First-principles data

Crystal & Symmetry & Functional & Average volume per atom [Å^3/atom] & measured \\
\hline
rhombohedral Ba8Ga4HfTiTe2O24 & No. 166 & DFT (r2SCAN) & 14.0 & - \\
CsCl-type RhIn & - & DFT (r2SCAN) & 16.4 & volume 16.32 Å³/atom (diffraction) \\
Hg5Cd12GeSe6S12 & P1 & r2SCAN+rVV10 & 26.0 & - \\
orthorhombic PbBeF4 & No. 62 & r2SCAN+rVV10 & 12.4 & volume 12.91 Å³/atom (diffraction) \\
monoclinic CsLiZn12Al2 & No. 8 & r2SCAN+rVV10 & 17.5 & - \\
monoclinic Zn4TiMo3O12 & No. 8 & DFT (r2SCAN) & 11.0 & - \\
tetragonal Hf2Sb & No. 139 & DFT (r2SCAN) & 21.9 & - \\
Mg7Hg6MoTe13I & R3 & r2SCAN+rVV10 & 34.4 & - \\
orthorhombic Li2SiSe2S & No. 36 & DFT (r2SCAN) & 21.8 & - \\
NiRhPt2 & P4/mmm & DFT (r2SCAN) & 13.9 & - \\
half-Heusler YPdSb & - & DFT (r2SCAN) & 23.7 & - \\
trigonal Ti2CdN & No. 164 & DFT (r2SCAN) & 14.3 & - \\
trigonal Sc3Nb6C8 & No. 162 & DFT (r2SCAN) & 12.3 & - \\
Sc3NbO & Pm-3m & DFT (r2SCAN) & 17.4 & - \\
monoclinic Fe3Ga4 & No. 12 & DFT (r2SCAN) & 13.7 & volume 13.88 Å³/atom (diffraction) \\
trigonal RbNaCa2I6 & No. 162 & r2SCAN+rVV10 & 44.7 & - \\
tetragonal Ru2Ga2Al & No. 139 & DFT (r2SCAN) & 13.7 & - \\
monoclinic Ni2Cr3O12 & No. 14 & DFT (r2SCAN) & 12.8 & - \\
cubic HgBe3Te4 & No. 215 & r2SCANh & 25.4 & - \\
monoclinic CaLaAlSiN4 & No. 4 & hybrid DFT (HSE06) & 13.0 & - \\
tetragonal ErNi4P2 & No. 136 & DFT (r2SCAN) & 12.5 & - \\
orthorhombic ZnGa2GeAsP3 & No. 19 & DFT (r2SCAN) & 20.7 & - \\
monoclinic Th2ZrO6 & No. 15 & DFT (r2SCAN) & 13.7 & - \\
tetragonal Ba2Sr3Ni2Sc4Si2O10 & No. 139 & DFT (r2SCAN) & 15.4 & - \\